DFT results

compound  space group  system  functional  remark  calculated direct gap Eg,dir [eV]  experiment
trigonal Cd3S2Te (11-20) surface  P-3m1  8.0 Å thick film  rev-vdW-DF2  -  0.292  -
trigonal AlBNP (11-20) surface  P3m1  7.9 Å thick film  DFT-PBEsol  -  1.665  -
MgCd2Cl6  P-31m  sheet, 3 layers  WC+SOC  -  3.834  -
Al4N3F3  C2  (100) surface, 12.3 Å film  HSE06@PBE  -  2.888  -
beta-yttrium pyrosilicate (110) surface  C2/m  16.1 Å thick film  PBE0@PBE  -  6.742  -
K2S  Fm-3m  (111) surface, 17.2 Å film  DFT-PBE  -  2.172  -
orthorhombic PbSnS2  Amm2  -  r²SCAN+rVV10  doubtful  1.426  -
α-cristobalite SiO2  P41212  -  PW91  -  5.991  SiO2 (P42/mnm): optical gap 8.75 eV (single crystal, 290 K, optical absorption threshold)
zinc-blende GaP  F-43m  -  WC  -  1.636  smallest direct gap 2.78 eV (zincblende, 300 K, at zone centre)
monoclinic NaAgO2  C2/m  -  PBEsol+D3(BJ)  -  0.951  -
orthorhombic LiGaSSe  Pmn2_1  -  HSE06@PBE  -  1.748  -
trigonal SnGe4Si (11-20) surface  P3m1  d_slab = 8.2 Å, hydrogen termination  DFT (r2SCAN)  -  1.429  -